Simulation summary

BST50 (BaSrTi2O6) [Amm2], -4.5% uniaxial strain along [001], other dimensions held / DFT (PBEsol) (remark: without LO-TO splitting) / highest zone-center phonon 733 cm⁻¹
KBiO2 [R-3m] / PBE+D3(BJ) (remark: without LO-TO splitting) / highest zone-center phonon 395 cm⁻¹
WS2, sheet, +0.8% uniaxial strain in its plane, at right angles to a shortest lattice vector / Stillinger-Weber (force field) (remark: without LO-TO splitting) / highest zone-center phonon 486 cm⁻¹
chromium trioxide (CrO3) [Ama2], -0.75% uniaxial strain along [001] / PBE+D3(BJ) (remark: without LO-TO splitting) / highest zone-center phonon 1049 cm⁻¹
ordered Sc0.5In0.5N [P4/mmm] / MACE-MPA-0 (machine-learned potential) (remark: without LO-TO splitting) / highest zone-center phonon 467 cm⁻¹
TaNbO4 [P-421m] / MACE-MPA-0 (machine-learned potential) (remark: without LO-TO splitting) / highest zone-center phonon 665 cm⁻¹
ordered AlP0.25As0.75 [Cm] / r2SCAN meta-GGA (remark: without LO-TO splitting) / highest zone-center phonon 412 cm⁻¹
MgW2 [Fd-3m] / DFT (PBE) (remark: without LO-TO splitting) / highest zone-center phonon 227 cm⁻¹
RuNiGe2 [P4/mmm], -1.5% biaxial strain in the (001) plane / DFT (PBE) (remark: without LO-TO splitting) / highest zone-center phonon 243 cm⁻¹
Au2AlSn [P-6m2], -2.25% uniaxial strain along [0001] / DFT (PBEsol) (remark: without LO-TO splitting) / highest zone-center phonon 202 cm⁻¹
WC-type MoN [P-6m2], +2.4% biaxial strain in the (0001) plane / PET-MAD-S 1.6 (machine-learned potential) (remark: without LO-TO splitting) / highest zone-center phonon 399 cm⁻¹
wurtzite AlN [P63mc] / DFT (PBEsol) (remark: without LO-TO splitting) / highest zone-center phonon 715 cm⁻¹; vs measured: AlN (F-43m): highest zone-centre phonon 646 cm⁻¹ (film, infrared spectroscopic ellipsometry)
NiAs-type chromium monotelluride / PET-OMat-S (machine-learned potential) (remark: without LO-TO splitting) / highest zone-center phonon 200 cm⁻¹
Ba2NbPbO6 [Amm2] / MACE-MPA-0 (machine-learned potential) (remark: without LO-TO splitting) / highest zone-center phonon 678 cm⁻¹
AlB3N2P2 [P3m1] / GFN1-xTB (tight binding) (remark: without LO-TO splitting) / highest zone-center phonon 964 cm⁻¹
tantalum disulfide (TaS2), two-dimensional crystal, +1.6% biaxial strain in its plane / BLYP (remark: without LO-TO splitting) / highest zone-center phonon 341 cm⁻¹
PZT 50/50 (Pb2ZrTiO6) [I4/m] / DFT (PBE) (remark: without LO-TO splitting) / highest zone-center phonon 761 cm⁻¹
In2GaAlO6 [Cm] / MACE-MPA-0 (machine-learned potential) (remark: without LO-TO splitting) / highest zone-center phonon 676 cm⁻¹
MgZn2O3 [P3m1], +1.5% biaxial strain in the (0001) plane / rigid-ion Morse (force field) (remark: without LO-TO splitting) / highest zone-center phonon 669 cm⁻¹
Cu2InGaO4 [P-3m1] / r2SCAN+rVV10 (remark: without LO-TO splitting) / highest zone-center phonon 748 cm⁻¹
B2 nickel monoaluminide [Pm-3m] / vdW-DF-cx (remark: without LO-TO splitting) / highest zone-center phonon 300 cm⁻¹
Ba2OTe [R-3m] / SevenNet-0 (machine-learned potential) (remark: without LO-TO splitting) / highest zone-center phonon 203 cm⁻¹
dhcp Pd [P63/mmc], +3% biaxial strain in the (0001) plane, other dimensions held / MEAM (force field) (remark: without LO-TO splitting) / highest zone-center phonon 166 cm⁻¹
In2AlP2Sb [I-4m2] / DFT (PBE) (remark: without LO-TO splitting) / highest zone-center phonon 363 cm⁻¹